B3PAsSb (P3m1) by DFT (PBE) => density ρ 4.907 g cm⁻³, mean nearest-neighbour distance 2.050 Å, cell length a 3.460 Å, unit-cell edge length c 8.490 Å, average B-site bond length (4 nearest neighbors) 2.122 Å
BaCd2P2 (P-3m1) by DFT (r2SCAN) => density ρ 5.470 g cm⁻³, mean nearest-neighbour distance 2.787 Å, cell length a 4.423 Å, unit-cell edge length c 7.600 Å, average P-site bond length (4 nearest neighbors) 2.691 Å; vs measured: a = 4.402 Å (powder, Guinier X-ray diffraction)
SiGe5Sb8 (Pm) by DFT (PBE) => density ρ 5.105 g cm⁻³, mean nearest-neighbour distance 2.682 Å, cell length a 10.96 Å, length of lattice vector b 4.092 Å, unit-cell edge length c 11.27 Å, β angle of the conventional unit cell 118.5 degrees
HfNb2TiO8 (Pmm2) by DFT (PBEsol) => density ρ 7.257 g cm⁻³, mean nearest-neighbour distance 1.999 Å, cell length a 3.492 Å, length of lattice vector b 3.502 Å, unit-cell edge length c 10.10 Å, average Nb-site bond length (4 nearest neighbors) 1.999 Å
ScBa2BiO6 (P4/mmm) by DFT (PBEsol) => density ρ 7.014 g cm⁻³, mean nearest-neighbour distance 2.239 Å, cell length a 4.204 Å, unit-cell edge length c 8.367 Å, average Ba-site bond length (12 nearest neighbors) 2.973 Å
Y2ScAlN4 (R-3m), R3m atomic arrangement with 40% mixed pairs by DFT (PBEsol) => density ρ 5.285 g cm⁻³, mean nearest-neighbour distance 2.258 Å
RuNi2Ge6 (P-3m1) by DFT (PBEsol) => density ρ 7.695 g cm⁻³, mean nearest-neighbour distance 2.462 Å, cell length a 4.058 Å, unit-cell edge length c 9.898 Å, avg. 1NN shell distance (Ge site) 2.677 Å
Al8Te3Se3S2 (P3m1) by PBE+D3(BJ) => density ρ 3.614 g cm⁻³, mean nearest-neighbour distance 2.495 Å, cell length a 3.813 Å, unit-cell edge length c 32.83 Å, average Al-site bond length (4 nearest neighbors) 2.519 Å
cubic Ag2O by DFT (PBEsol) => density ρ 7.395 g cm⁻³, mean nearest-neighbour distance 2.037 Å, cell length a 4.704 Å, average Ag-site bond length (2 nearest neighbors) 2.037 Å; vs measured: density 7.1 g/cm³ (293 to 298 K), a = 4.72 Å (cubic, 298 K)
LaAlGa2O6 (R3) by DFT (PBEsol) => density ρ 6.167 g cm⁻³, mean nearest-neighbour distance 1.976 Å, cell length a 5.215 Å, unit-cell edge length c 13.76 Å, average La-site bond length (6 nearest neighbors) 2.486 Å
HfSnO4 (I4_1/a) by DFT (PBEsol) => density ρ 8.882 g cm⁻³, mean nearest-neighbour distance 2.011 Å, cell length a 5.068 Å, unit-cell edge length c 10.51 Å, average Sn-site bond length (4 nearest neighbors) 1.989 Å
MgBe2N2 (P-3m1) by DFT-LDA => density ρ 3.170 g cm⁻³, mean nearest-neighbour distance 1.834 Å, cell length a 2.913 Å, unit-cell edge length c 5.015 Å, average N-site bond length (4 nearest neighbors) 1.751 Å; vs measured: a = 2.955, c = 5.088 Å (diffraction)
In4GaN5 (R-3m) by DFT (PBEsol) => density ρ 8.332 g cm⁻³, mean nearest-neighbour distance 2.272 Å, cell length a 3.230 Å, unit-cell edge length c 39.65 Å, average In-site bond length (6 nearest neighbors) 2.310 Å
ScGe2SbSe5 (P3m1) by rev-vdW-DF2 => density ρ 5.432 g cm⁻³, mean nearest-neighbour distance 2.736 Å, cell length a 3.954 Å, unit-cell edge length c 15.96 Å, avg. 1NN shell distance (Se site) 2.820 Å
SnMoO5 (Pmn2_1) by DFT (PBEsol) => density ρ 4.988 g cm⁻³, mean nearest-neighbour distance 1.871 Å, cell length a 3.774 Å, length of lattice vector b 3.880 Å, unit-cell edge length c 13.40 Å, average Mo-site bond length (6 nearest neighbors) 1.927 Å
GaAlN2 (I4_1/amd) by DFT (PBE) => density ρ 5.687 g cm⁻³, mean nearest-neighbour distance 2.049 Å, cell length a 4.171 Å, unit-cell edge length c 8.374 Å, average Ga-site bond length (6 nearest neighbors) 2.108 Å
bcc Mo by DFT (r2SCAN) => density ρ 10.20 g cm⁻³, mean nearest-neighbour distance 2.728 Å, cell length a 3.150 Å, average Mo-site bond length (8 nearest neighbors) 2.728 Å; vs measured: density 10220 kg/m³ (>99% pure), a = 3.147 Å (body-centred cubic)
Cr4OSe3Cl4 (Pmm2) by rev-vdW-DF2 => density ρ 4.164 g cm⁻³, mean nearest-neighbour distance 2.328 Å, cell length a 3.375 Å, length of lattice vector b 4.936 Å, unit-cell edge length c 14.43 Å, average Se-site bond length (4 nearest neighbors) 2.488 Å
rock salt AgF (Fm-3m) by DFT (PBEsol) => density ρ 7.212 g cm⁻³, mean nearest-neighbour distance 2.444 Å, cell length a 4.889 Å, average Ag-site bond length (6 nearest neighbors) 2.444 Å; vs measured: density 7.076 g/cm³ (293 K), a = 4.93 Å (NaCl type)
NbGaC2 (P-3m1) by DFT (PBEsol) => density ρ 6.072 g cm⁻³, mean nearest-neighbour distance 2.045 Å, cell length a 3.513 Å, unit-cell edge length c 9.549 Å, average Ga-site bond length (5 nearest neighbors) 2.246 Å
zinc blende AlAs, under biaxial strain of +1.5% in the (001) plane by DFT (PBE) => density ρ 3.539 g cm⁻³, mean nearest-neighbour distance 2.495 Å, shortest As–neighbor distance in the first coordination shell 2.495 Å, longest As–X distance (X = first-shell neighbor) 2.495 Å, strain along the (001) plane normal -1.437 %; vs measured: unstrained AlAs (cubic, F-43m): density 3.76 g/cm³ (300 K)
KLi2AsO4 (I-42m) by DFT (PBEsol) => density ρ 3.224 g cm⁻³, mean nearest-neighbour distance 1.908 Å, cell length a 5.292 Å, unit-cell edge length c 7.058 Å, average Li-site bond length (4 nearest neighbors) 2.078 Å
AlN (P6_3/mmc) by rVV10 => density ρ 2.160 g cm⁻³, mean nearest-neighbour distance 1.807 Å, cell length a 3.130 Å, unit-cell edge length c 7.425 Å, average Al-site bond length (3 nearest neighbors) 1.807 Å; vs measured: AlN (graphite-like (g-AlN), P63/mmc): a = 3.08 Å (film, few-monolayer epitaxial layer on nitrided Si(111)); AlN (wurtzite, P63mc): density 3.3 g/cm³ (298 K)
SnSiO4 (Cmmm), Pm atomic arrangement with 67% mixed pairs by DFT (PBEsol) => density ρ 5.871 g cm⁻³, mean nearest-neighbour distance 1.838 Å
beta-Li3PO4 (Pmn2_1) by DFT (PBEsol) => density ρ 2.491 g cm⁻³, mean nearest-neighbour distance 1.693 Å, cell length a 6.097 Å, length of lattice vector b 5.228 Å, unit-cell edge length c 4.842 Å, average P-site bond length (4 nearest neighbors) 1.554 Å; vs measured: density 2.478 g/cm³ (lithiophosphate), a = 6.13, c = 4.87 Å (powder X-ray diffraction, on the paper's own axes)
Nb2O5 (Pbam) by DFT (PBEsol) => density ρ 3.657 g cm⁻³, mean nearest-neighbour distance 1.848 Å, cell length a 5.639 Å, length of lattice vector b 12.08 Å, unit-cell edge length c 3.543 Å, shortest Nb–X distance (X any atom) 1.797 Å; vs measured: Nb2O5 (phase not stated): density 4.548 g/cm³ (293 K)
SmCe (P4/mmm) by DFT (PBEsol) => density ρ 8.888 g cm⁻³, mean nearest-neighbour distance 3.331 Å, cell length a 3.331 Å, unit-cell edge length c 4.893 Å, average Ce-site bond length (12 nearest neighbors) 3.374 Å
Hf2VN3 (P2_1/m) by DFT (PBEsol) => density ρ 11.86 g cm⁻³, mean nearest-neighbour distance 2.153 Å, cell length a 5.336 Å, length of lattice vector b 3.109 Å, unit-cell edge length c 7.599 Å, β angle of the conventional unit cell 90.86 degrees
zinc blende ZnSe (F-43m), -2.4% [110] uniaxial strain by DFT (PBEsol) => density ρ 5.404 g cm⁻³, mean nearest-neighbour distance 2.429 Å, shortest Se–neighbor distance in the first coordination shell 2.429 Å, longest Se–X distance (X = first-shell neighbor) 2.439 Å, mean lateral strain ε_lat 0.717 %; vs measured: unstrained ZnSe (F-43m): density 5.27 g/cm³ (Irtran 4)
TiTaRu2 (P4/mmm) by DFT (PBEsol) => density ρ 12.11 g cm⁻³, mean nearest-neighbour distance 2.659 Å, cell length a 3.064 Å, unit-cell edge length c 6.295 Å, average Ta-site bond length (14 nearest neighbors) 2.877 Å
ZrCr2MoN4 (P-3m1), P3m1 order with 25% unlike pairs by DFT (PBEsol) (remark: doubtful: the run may have ended in a false, metastable or unconverged electronic or spin state) => density ρ 7.718 g cm⁻³, mean nearest-neighbour distance 2.071 Å
CrTiCN (R3m) by DFT (PBEsol) => density ρ 5.796 g cm⁻³, mean nearest-neighbour distance 2.052 Å, cell length a 2.971 Å, unit-cell edge length c 14.16 Å, average Cr-site bond length (6 nearest neighbors) 2.060 Å